Crystal, Symmetry, Functional, Remark, Result, experimental value
DyTmAg2Te4, Cmm2, hybrid DFT (HSE06), 4f levels left out, calculated smallest direct gap 1.43 eV; calculated band-gap energy (incl. SOC) 1.34 eV; calculated smallest direct gap including spin–orbit coupling (SOC) 1.36 eV, -
cesium rubidium lanthanum chloride (CsRb2LaCl6), "R3, #146", r2SCAN+rVV10, -, calculated smallest direct gap 5.34 eV, -
K2CaP2O6, "C2/m, #12", hybrid DFT (HSE06), -, calculated smallest direct gap 7.21 eV; calculated band-gap energy (incl. SOC) 6.57 eV, -
Ge3(PO4)F3, P1, hybrid DFT (HSE06), -, calculated smallest direct gap 5.58 eV; calculated band-gap energy (incl. SOC) 5.31 eV, -
NaFe2Cl8, C2/m, hybrid DFT (HSE06), -, calculated smallest direct gap 1.68 eV, -
Rb2LiCaBr5, Cmc21, hybrid DFT (HSE06), -, calculated smallest direct gap 5.59 eV; calculated band-gap energy (incl. SOC) 5.46 eV; calculated smallest direct gap including spin–orbit coupling (SOC) 5.46 eV, -
C20H6F8N6O6, "P-1, #2", hybrid DFT (HSE06), -, calculated smallest direct gap 5.23 eV; calculated band-gap energy (incl. SOC) 5.23 eV, -
rubidium tetrafluoroferrate(III), "Pbcm, #57", hybrid DFT (HSE06), -, calculated smallest direct gap 4.88 eV, -
CuGaSeS, "I2_12_12_1, #24", DFT (r2SCAN), -, calculated smallest direct gap 0.91 eV, CuGaSeS (I-42d): band gap = 2.08 eV (experimental value quoted from Samanta)
thallium manganese chloride (Tl2MnCl6), "Fm-3m, #225", r2SCAN+U+rVV10, -, calculated smallest direct gap 0.85 eV; calculated band-gap energy (incl. SOC) 0.84 eV, -
C5H6Cl2HgI2N2, "P-1, #2", hybrid DFT (HSE06), -, calculated smallest direct gap 4.20 eV; calculated band-gap energy (incl. SOC) 3.96 eV; calculated smallest direct gap including spin–orbit coupling (SOC) 3.96 eV, -
GdScCCl2, P3m1, hybrid DFT (HSE06), -, calculated smallest direct gap 1.56 eV, -
Tl2TcBrCl6, "P1, #1", hybrid DFT (HSE06), -, calculated smallest direct gap 1.78 eV, -
SbAsO4, "P2_1/m, #11", hybrid DFT (HSE06), -, calculated smallest direct gap 4.91 eV; calculated band-gap energy (incl. SOC) 4.65 eV; calculated smallest direct gap including spin–orbit coupling (SOC) 4.87 eV, -
NaZnAlF6, P-31c, hybrid DFT (HSE06), -, calculated smallest direct gap 8.22 eV; calculated band-gap energy (incl. SOC) 8.21 eV, -
sodium gold selenide (Na5AuSe12), "P2_1, #4", hybrid DFT (HSE06), -, calculated smallest direct gap 1.64 eV; calculated band-gap energy (incl. SOC) 1.53 eV; calculated smallest direct gap including spin–orbit coupling (SOC) 1.62 eV, -